DFT results

[r²SCAN] low-density amorphous structure of InGaZnO4 at 5.53 grams per cubic centimetre, In atom (neighbours O at 2.05, 2.06, 2.10 and 2.11 Å; H at 2.43 Å; nearest metal Zn at 3.18 Å; 2.43 Å from the defect) at interstitial H (charge 0; as H on metal; nearest metals Zn at 1.7 Å, In at 2.4 Å, Zn at 2.7 Å, Zn at 3.0 Å and Zn at 3.8 Å) (remark: a learned potential made the glass; the structure isn't a minimum in HSE06; this form is never the stable one in HSE06): site-projected s spin magnetisation (PAW sphere) = -0.004 electrons, α minus β p-electron population in the atom's PAW sphere = -0.006 electrons, local d spin magnetization in the PAW sphere = 0.000 electrons
[rev-vdW-DF2] α-quartz SiO2: cell volume per atom = 12.6 Å³/atom [observed: volume = 12.56 Å³/atom (diffraction)]
[transition-state theory on r2SCAN+rVV10] a-SiBCN (8 at.% H, Si28B24N54C8H10 supercell), reaction Si-N + HF → Si-F + H-N of one molecule with one Si-N bond, cleavage of one 1.86 Å bond selected for a low-lying TS, attacked Si coordinated to 3 N and 1 C, departing N to 3 Si at 107° and 119° relative to the cleaved bond (remark: not checked against measurements; the glass is a bond-switching model; this glass's gap and easiest reactions may be those of defects; may be several orders of magnitude too high; the attacked bond doesn't fully break; no tunnelling or back reaction): lg k at 25 °C (rate constant k in s⁻¹, reactant molecule already beside the bond) = 10.1, log₁₀ k_eff (effective rate per bond in s⁻¹, equilibrium with 1 bar gas, 25 °C) = 10.1
[GGA-PBEsol] wurtzite GaN with Be on 25% of the cation sites and Sn on 25% of the cation sites, stress-free, one quasi-random Ga24Be12Sn12N48 cell, single domain (remark: the same calculation in r2SCAN+rVV10 missed its lab check): piezoelectric tensor component d33 = 4.7 pm/V, piezoelectric tensor component d31 = -2.3 pm/V, piezoelectric tensor component d15 = -2.9 pm/V, effective piezoelectric coefficient d33,f of a clamped film along c = 3.30 pm/V
[TASK on r2SCAN+rVV10 geometries] a shorted capacitor of polar (Pca21) Hf0.5Zr0.5O2 (001) between Ta(001) electrodes, 8 cation planes thick, ordered alloy, bcc Ta strained to fit the film, abrupt single-domain model, polarization counted from cubic fluorite (remark: the same calculation in HSE06 missed its lab check): n-type SBH (polarization away from the interface) = 1.66 eV, electron Schottky barrier height with polarization pointing toward the interface = 1.27 eV, EF − EV at the interface that the polarisation points away from = 3.67 eV, hole Schottky barrier height with polarization pointing toward the interface = 4.06 eV
[r2SCAN + defect scattering theory] Rh (Fm-3m), substitutional tantalum dopant (Ta_Rh): specific residual resistivity (dilute limit) = 2.48 μΩ cm per at.%
[r2SCAN+rVV10] single Ta adatom at an A step (with a square microfacet) of Co(0001) (remark: this method missed its lab check on metal adatoms): E_ads at the step foot (vs. free atom, negative = bound) = -7.300 eV
[RPBE//PBE0-D3(BJ)] gas-phase reaction Ru(cymene)(chd) → Ru(cyclo[C(CH3)CHCHC(CHCH3)CHCH])(chd) + CH3, chd: 1,3-cyclohexadiene, cymene: p-cymene (remark: not checked against measurements): ΔHr(T = 298 K) = 264.9 kJ mol⁻¹
[r2SCAN+rVV10 on r2SCAN geometries] Sb-atom interstitial in amorphous SiCN:H film material with hydrogen concentration of 39 at.%, charge state 0, averaged over cells (remark: not checked against measurements; the glass is a bond-switching model; charge or spin leaves the guest in some cells): migration energy barrier to a distance of 10 Å, referenced to the lowest site = 2.62 eV
[HISS] one N atom replacing one O atom in amorphous In-Ga-Zn oxide (In:Ga:Zn atomic ratio 1:1:2), O site with d(O–Zn) = 1.98, 2.13 Å and d(O–In) = 2.11, 2.21 Å in the defect-free cell, εF at CBM, μ = ½E(N2) and ½E(O2) (remark: a learned potential made the glass; not checked against measurements, and a related check on crystals missed; one site in one model): ΔEf (charge +1) = 6.24 eV, ΔEf (charge -1) = 3.60 eV
[rev-vdW-DF2] conversion of the ring species cyclo[C(CHCH)CHCHCHCHCH]* to cyclo[C(CHCH)CCHCHCHCH]* with release of H* onto Mo(321): length of the breaking C-H bond in the transition state = 1.62 Å, rigid-slab imaginary frequency at the first-order saddle point, given as a positive number = 912 1/cm, net charge on the adsorbate at the saddle point (Bader partitioning) = -2.30 e, ΔZPE‡ (forward) = -0.19 eV
[transition-state theory on ωB97M-V//r2SCAN+rVV10] amorphous HfO2 surface bearing 6.7 OH groups per nm², reaction C2H5O* + H2 → EtOH + H* at a full inhibitor layer of ethanol (bound by EtOH + OH* → C2H5O* + H2O; 5.9 per nm²), cell footprint 1.19 nm², gas pressure set to 10 Pa (remark: r2SCAN+rVV10 missed its lab check on layers' densities and losses; one patch of a glass that a learned potential made; the reference surface relaxed to a lower form): log10 of the net turnover frequency in s⁻¹ at 150 °C, neglecting competing reactions = -12.1, log10 of the net turnover frequency in s⁻¹ at 250 °C, neglecting competing reactions = -8.7, log10 of the net turnover frequency in s⁻¹ at 350 °C, neglecting competing reactions = -6.8, log10 of the net turnover frequency in s⁻¹ at 450 °C, neglecting competing reactions = -5.5
[HSE06 (partly with r2SCAN force constants) + T-matrix and Boltzmann transport] 4H-SiC, manganese incorporated on the silicon sublattice (Mn_Si), 4H, site Si_k, q = +1, 2S = 2, n_def = 1 × 10²⁰ cm⁻³, no phonon-carrier scattering, directional avg. (remark: the same calculation in r2SCAN missed its lab check on dopants that give free carriers; leaves out scattering by the defect's spin or reorientation; from a small supercell, whose images affect the defect strongly): κL (300 K, defect mass perturbation only) = 311 W/mK
[PBE0-D3(BJ)//ωB97X-D3(BJ)] gaseous TaMe2, name: dimethyltantalum (remark: not checked against measurements): vertical ionization energy = 6.62 eV, adiabatic ionization potential = 6.46 eV, electron affinity at the fixed neutral geometry = 0.38 eV
[rev-vdW-DF2//r2SCAN+rVV10] pristine Cu(111), reaction Hf(NMe2)4 → C8H23HfN4* + H* (by C-H scission; Hf(NMe2)4 = tetrakis(dimethylamido)hafnium) at a full inhibitor layer of benzotriazole (bound by benzotriazole → C6H4N3* + ½ H2; 4.7 per nm²), lateral cell area: 1.48 nm² (remark: not checked against measurements; a surface atom is drawn up, over an unknown barrier; from a constrained structure, not a true saddle): ETS − E(separated reactants) = 3.10 eV, activation energy from the adsorbed state = 3.69 eV
[ωB97M-V/SMD//B3LYP-D4] the aqueous oxidation of the Ga-As bond of Ga(OH)2(H2O)-AsH2 (a cluster model of GaAs) by HO2⁻, 3 further explicit waters, etchant at 1 mol/L, multistep oxidation (remark: this method missed its lab check; the change with temperature is unreliable; leaves out a competing branch in which the oxidant splits; B3LYP-D4 and ωB97M-V disagree, so the saddle may be misplaced; probably too high, as this functional overestimates saddles with a long O-O bond; the metal has fewer neighbors than in many solids, so may react far more easily than its film; the metal may hold too few waters; ωB97M-V's barriers on metals are below measured ones): Gibbs energy of activation at 80 °C taken as the largest increase from the reactants or any preceding minimum = 100.5 kJ mol⁻¹, decadic logarithm of the Eyring–Polanyi rate per bond in s⁻¹ at 80 °C with etchant at 1 mol dm⁻³ = -2.0
[HSE06 ΔSCF on r2SCAN+rVV10 geometries] hydroxylated β-Ga2O3(010), with 5.8 terminal OH and 5.8 bridging OH per nm², C atom (in C9H24HfN3; bonded to 3 H and N; one of 3 alike) of the adsorbed product of the step O-H* + Hf(NEtMe)4 → O-Hf(NEtMe)3* + HNEtMe, coverage 0.73 per nm² (remark: not checked against measurements; the product may have lower forms): C 1s core-level shift relative to C bonded to 3 H and one N in gas-phase Hf(NEtMe)4 = -0.97 eV
[r2SCAN+rVV10] single-layer NbOCl2 with the NbOI2-type structure, biaxial strain of +1%, optimized from a polar starting geometry (remark: not checked against measurements): lattice constant along the metal-oxygen chain axis = 3.904 Å, lattice constant along the halogen-bridged axis = 6.747 Å, out-of-plane distance Δz between the two surface atomic planes = 3.89 Å, metal dimerization (long minus short metal-metal distance across the halogen bridges) = 0.853 Å, 2D polarisation P∥ parallel to the layer = 173 pC/m, cation effective charge over the full polar displacement = 9.5 e
[HSE06 on r2SCAN+rVV10 geometries] HfO2:Sr (Pca2₁, 3.12% cation-site substitution, 1.56% of O sites vacant for charge balance), (001) layer biaxially strained by 0%, one Hf31SrO63 quasirandom cell, no configurational averaging (remark: not checked against measurements): calculated E_gap (counting any defect levels) = 5.29 eV
[r2SCAN+rVV10] Cd-substituted ZnO in the rocksalt structure (Cd cation-site fraction 25%), relaxed lattice parameters and positions (zero stress), one Zn36Cd12O48 SQS, no configurational averaging: Zn effective coordination number = 5.8, mean bond length around Zn = 2.142 Å, Cd effective coordination number = 5.9, mean bond length around Cd = 2.283 Å, O effective coordination number = 5.7, mean bond length around O = 2.169 Å
[r²SCAN] amorphous 4:2:3 indium-gallium-zinc oxide, O atom (bonded to 2 In and 1 Zn; 3.05 Å from the defect) at an O vacancy (charge 0; the missing O was bonded to 2 In and 2 Zn; nearest metals In at 2.1 Å, Zn at 2.1 Å, Zn at 2.6 Å, In at 3.2 Å and In at 3.5 Å) (remark: not checked against measurements; a learned potential made the glass; it may ionize in a larger cell; includes a lasting rearrangement of the glass; with the core hole its sign may differ): O 1s XPS binding energy shift (initial-state approximation) referenced to the mean of all O sites in the defect-free film = -0.12 eV, initial-state ΔBE(O 1s) vs. the same atom without the defect = 0.25 eV
[HISS] zinc blende SiGe, boron–vacancy complex (B_Si–V_Ge), chemically ordered alloy, total spin moment of 0 μ_B in the -1 charge state and 1 μ_B in the -2 charge state (remark: the same atoms are lower as another defect; the spin is unsure; the pair isn't bound at some charges): total mass-weighted distortion ΔQ (-1/-2) = 5.02 amu^½ Å, peak atomic displacement for the -1/-2 charge-state pair = 0.47 Å
[transition-state theory on optB88-vdW//r2SCAN+rVV10] pristine W(110), tetrakis(ethylmethylamido)hafnium adsorbed, lateral cell area: 1.13 nm² (remark: not checked against measurements; crowded by its periodic images): Arrhenius activation energy Ea,des for desorption of the intact molecule, T = 250 °C = 3.19 eV, decadic logarithm of the molecular desorption rate constant in s⁻¹ at 150 °C = -14.1, decadic logarithm of the molecular desorption rate constant in s⁻¹ at 250 °C = -6.8, decadic logarithm of the molecular desorption rate constant in s⁻¹ at 350 °C = -1.9, decadic logarithm of the molecular desorption rate constant in s⁻¹ at 450 °C = 1.6
[B2GP-PLYP-D3(BJ)//ωB97X-D3(BJ)] gas-phase dissociation BMe(NEtMe) → BMe + NEtMe (remark: not checked against measurements): bond dissociation energy at 0 K = 4.19 eV
[scalar-relativistic MP2] lithium–strontium neutral-atom pair in isolation, lowest electronic state found, head-on collision, vs. center-of-mass energy (remark: not checked against measurements; less sure, as one determinant describes the pair poorly): classical turning point at 10 eV = 1.401 Å
[optB88-vdW//PBE0-D3(BJ)] gas-phase reaction Al(C2H5)2(EtCp) → Al(C2H5)(EtCp) + C2H5 (remark: not checked against measurements): ΔHr(T = 298 K) = 278.4 kJ mol⁻¹
[r²SCAN] ZnO, lithium–nitrogen complex (Li_Zn–N_O), charge -1, C3v symmetry, local vibrational mode: the 3rd highest of 4, degenerate, in a phonon gap (remark: its lab check passed, but had no case like this): harmonic vibrational wavenumber = 338 1/cm, localised-mode wavenumber in the harmonic approximation for ¹⁵N rather than ¹⁴N on the defect's N site = 333 1/cm, harmonic vibrational frequency with ¹⁸O substituted for ¹⁶O at an O site 1.93 Å from the defect Li atom = 332 1/cm
[r²SCAN] coincidence interface of Ir(111) with Ti-terminated TiN(111), 16:13 surface unit cells, twist angle 13.9°, in-plane strain in TiN of 0.8% and 0.8% (remark: this method missed its lab check; an idealized interface): Wad = 5.85 J/m2
[PBE0-D3(BJ)] gas-phase reaction TiCl2(OiPr)2 → TiCl(OiPr)2 + Cl: BDE at 298 K = 404.7 kJ mol⁻¹, reaction entropy change at 298 K, 1 bar = 147 J/(mol K)
[B2GP-PLYP-D3(BJ)//ωB97X-D3(BJ)] gas-phase dissociative electron attachment e⁻ + V(vinyl)Cl3 → V(vinyl)Cl2 + Cl⁻ (remark: not checked against measurements): thermochemical onset at 0 K = -0.06 eV
[r2SCAN+rVV10//rev-vdW-DF2] Al(CH3CH(CH2)CH3)Cp adsorbed on Al/Sc-terminated Al3Sc(111) (remark: the same calculation in rev-vdW-DF2 missed its lab check): formation energy w.r.t. Al(s) + CH4(g) + H2(g) = 8.17 eV
[PBE0-D3(BJ)/SMD//B3LYP-D4] the aqueous cleavage of the Hf-O bond of Hf(OH)3-OHf(OH)3 (a cluster model of HfO2) by HO2⁻ (keeping its O-O bond), 3 further explicit waters, etchant at 1 mol/L, a path on which the metal first binds the new group (remark: this method missed its lab check; in ωB97M-V/SMD it lies below a neighboring minimum, so is no barrier from that side; includes the metal's uptake of water; the metal may hold too few waters; forms with a further bridge, which can be much lower, were left out): activation free energy from the separated reactants to the first transition state (Hf–O bond formation) at 25 °C = -88.9 kJ mol⁻¹, Gibbs free energy change from the isolated reactants to the second transition state (hydrogen transfer) at 25 °C = -120.2 kJ mol⁻¹